Calculated properties

At the PW91 level, GaAuMn6C2 (#123) (under biaxial strain of -0.5% in the (100) plane) shows a magnetic moment of 1.47 μB per atom.
At the GGA-PBE level, TiGeO4 (Cmmm) (-1% biaxial strain in the (100) plane) shows a longest distance from Ti to its first shell of neighbours of 1.991 Å and a strain normal to the (100) plane of 0.395 %.
At the GGA-PBEsol level, Y2PCl3 (#123) (+3% uniaxial deformation along [110]) shows a mean transverse strain of -0.660 %.
According to PET-OMat-S (machine-learned potential), Ni3Zr2Ba2O8 (#139) has a volume of 14.9 Å³ per atom.
At the r2SCAN meta-GGA level, hexagonal moly disilicide (under biaxial strain of +1% in the (0001) plane) (remark: without LO-TO splitting) shows a highest zone-center phonon of 418 cm⁻¹. Measurements on unstrained MoSi2 (I4/mmm) find a highest zone-centre phonon of 440 cm⁻¹ (Raman scattering).
At the mBJ level, GaScMgO4 (#160) (under biaxial strain of +1.6% in the (0001) plane) shows a theoretical band gap of 5.20 eV.
At the DFT-LDA level, ordered Mg0.5Zn0.5Se (#156) (P3m1 chemical order, 50% hetero-pairs) shows a volume of 23.5 Å³ per atom.
According to HSE06 hybrid DFT, SrSnTi2O6 (Fm-3m) has a theoretical smallest direct gap of 3.031 eV.